DFT results

Within r²SCAN+rVV10, rhombohedral VHfCN (R3m, No. 160) (remark: doubtful: it includes the strain energy of another functional's geometry) is found to have an E_form of -1.25 eV per atom. Within MS2, trigonal Nb2Ti4CN5 (P-3m1, No. 164) (remark: doubtful: it includes the strain energy of another functional's geometry) is found to have an E_form of -1.41 eV per atom. Within MACE-MPA-0 (machine-learned potential), rhombohedral PtCo2Fe2 (R3m, No. 160) is found to have an E_form of 0.06 eV per atom. cubic TiHf3O8 (Pm-3m, No. 221) was studied in PBE (remark: doubtful: it includes the strain energy of another functional's geometry), where its E_form equals -3.32 eV per atom. Within MACE-MPA-0 (machine-learned potential), hexagonal CoRu3 (P-6m2, No. 187) is found to have an E_form of 0.09 eV per atom. Within PET-OMat-S+D3(BJ) (machine-learned potential), CsCl-type common salt is found to have an E_form of -1.95 eV per atom. Experiment gives NaCl (NaCl type, Fm-3m) a formation enthalpy of -413 kJ/mol (298 K). rhombohedral Cr3Al4C6 (R-3m, No. 166) was studied in PBE, where its E_form equals 0.12 eV per atom. Within LDA, SrAg2As2 (P4/nmm) (remark: doubtful: it includes the strain energy of another functional's geometry) is found to have an E_form of -0.47 eV per atom. tetragonal ZnCuSc2Si4 (P-4m2, No. 115) was studied in PBEsol, where its E_form equals -0.47 eV per atom. Within r²SCAN, cubic Co2Hf (Fd-3m, No. 227) (remark: doubtful) is found to have an E_form of -0.31 eV per atom. In the lab, it shows a formation enthalpy of -118 kJ/mol (by direct synthesis calorimetry). Within PET-OMat-S (machine-learned potential), Ti2CrB2 (P4/mbm) is found to have an E_form of -0.66 eV per atom. Within PET-OMat-S (machine-learned potential), CrGa4 (Immm) (remark: not the ground state) is found to have an E_form of 0.14 eV per atom. trigonal In2AsSb (P3m1, No. 156) was studied in r²SCAN, where its E_form equals -0.29 eV per atom. Within PBE, monoclinic HgMg3S3Se (Pm, No. 6) is found to have an E_form of -1.20 eV per atom. rhombohedral Mn3Cd3B4O12 (R3, No. 146) was studied in PBE+U, where its E_form equals -2.25 eV per atom. Within LDA, orthorhombic SnGeSe2 (Pmc21, No. 26) (remark: doubtful: it includes the strain energy of another functional's geometry) is found to have an E_form of -0.30 eV per atom. cubic SnAuMgCd (F-43m, No. 216) was studied in PW91, where its E_form equals -0.11 eV per atom. Within r²SCAN+rVV10, ilmenite-type magnesium metagermanate is found to have an E_form of -2.41 eV per atom. Experimentally, MgGeO3 (phase not stated) has a formation enthalpy of -1208.3 kJ/mol (298 K). trigonal NiCo2Ir (P3m1, No. 156) was studied in PET-OMat-S (machine-learned potential), where its E_form equals 0.05 eV per atom. Hf4PtZn (C2/m) was studied in LDA (remark: doubtful: it includes the strain energy of another functional's geometry), where its E_form equals -0.47 eV per atom. trigonal MoWS2Te2 (P3m1, No. 156) was studied in rVV10, where its E_form equals -0.44 eV per atom. Within MACE-MPA-0 (machine-learned potential), monoclinic Ag3LiCl4 (C2/m, No. 12) is found to have an E_form of -0.86 eV per atom. orthorhombic NbPb2LaO6 (Amm2, No. 38) was studied in SevenNet-0+D3(BJ) (machine-learned potential), where its E_form equals -2.23 eV per atom. Within PBE, orthorhombic Sn2Mn2Ge (Cmce, No. 64) is found to have an E_form of 0.06 eV per atom. TaNb2MoC3 (R3m) was studied in r²SCAN+SOC (remark: doubtful: it includes the strain energy of another functional's geometry), where its E_form equals -0.60 eV per atom. monoclinic GaAl2Li3O6 (C2/m, No. 12) was studied in MS2 (remark: doubtful: it includes the strain energy of another functional's geometry), where its E_form equals -2.52 eV per atom. Within r²SCAN, Sn2Si3C4Ge (Cm) is found to have an E_form of 0.43 eV per atom. Within WC, tetragonal Al2CuCo (P4/mmm, No. 123) is found to have an E_form of -0.40 eV per atom. trigonal Mg3Se2Te (P-3m1, No. 164) was studied in PBE+D3(BJ), where its E_form equals -1.08 eV per atom. Within PBE, rhombohedral ZnIr6V2Nb4 (R-3m, No. 166) is found to have an E_form of -0.38 eV per atom. Within r²SCAN+D3(BJ), orthorhombic Al2In2AsSb3 (Pmm2, No. 25) (remark: doubtful: it includes the strain energy of another functional's geometry) is found to have an E_form of -0.26 eV per atom. trigonal TiSrI2 (P-3m1, No. 164) was studied in SevenNet-l3i5 (machine-learned potential), where its E_form equals -0.60 eV per atom.